Computed values

| Compound | Space group | Case | Functional | Remark | Result | observed |
|---|---|---|---|---|---|---|
| Hf2ZrCN2 | Pm, no. 6 | - | r2SCAN | - | E_form -1.76 eV atom⁻¹ | - |
| Pd2PtCo3O6 | C2/m | (100) surface, 4.9 Å film | PBE | - | mean density of states in a window of roughly ±0.2 eV centred on EF 1.035 states/eV per atom | - |
| B2NP | R3m | C substituting for P, 1 in 7 | r2SCAN | - | energy of substitution -0.78 eV | - |
| BiSbSeTe2 | R3m, no. 160 | two-dimensional crystal, number of layers: 2 | HSE06 | - | computed Eg 0.67 eV | - |
| HInO2 | Pmn21, no. 31 | (100) surface plane, 6.6 Å thick film | HSE06@PBE | - | computed Eg 3.33 eV | HInO2 (Pmn21): optical gap = 3.7 eV (at an unstated temperature, by diffuse reflectance, on a powder) |
| baddeleyite-type TiO2 | - | (010) surface plane, 4.9 Å thick film | PBEsol | - | valence band maximum below the vacuum level 6.69 eV | TiO2 (phase not stated): ionisation energy = 7.3 eV |
| clinopyroxene MgGeO3 | C2/c | (001) surface, 10.2 Å film | r2SCAN | doubtful: it includes the strain energy of another functional's geometry | surface energy γ 1.28 J/m^2 | - |
| diamond-cubic Ge | Fd-3m, no. 227 | - | HSE03 | - | computed Eg 0.62 eV | - |
| shcherbinaite (V2O5) | - | (010) surface plane, 5.8 Å thick film | PBEsol | - | surface energy γ 0.71 J/m^2 | - |
| In5AsSb4 | I-4m2 | (100) surface, 9.3 Å film | r2SCAN | - | computed Eg 0.83 eV | - |
| Na2LiN3O6 | Imm2, no. 44 | - | PBEsol | doubtful | hole effective mass (harmonic mean over directions) 4.096 m_e | - |
| Ni | Fm-3m | neutral Ni vacancy, 27-atom cell | PBE | - | mean outward relaxation of the nearest neighbours around the defect -0.027 angstrom; max. displacement of host atoms 0.027 angstrom | - |
| ordered W0.5Mo0.5Se2 | Pmma, no. 51 | neutral selenium-site vacancy (V_Se) (next to 2 Mo and 1 W), periodic cell with 24 atoms | rVV10 | - | mean outward relaxation of the nearest neighbours around the defect -0.061 angstrom; max. displacement of host atoms 0.075 angstrom | - |
| B6P5N | Cm, no. 8 | neutral boron-site vacancy (V_B) (site 2 of 4), 36-atom cell, chemical potentials of the pure elements | LDA | doubtful: it includes the strain energy of another functional's geometry | E_form 3.23 eV | - |
| ZrNb | P21/m, no. 11 | (001) surface plane, 5.7 Å thick film | PBE | - | mean density of states in a window of roughly ±0.2 eV centred on EF 1.623 states/eV per atom | - |
| NaCl-type SrTe | - | (110) surface plane, 11.9 Å thick film | PBE0@PBE | - | computed minimum direct band gap 2.921 eV | bulk SrTe (Fm-3m): smallest direct gap = 3.6 eV (optical spectroscopy) |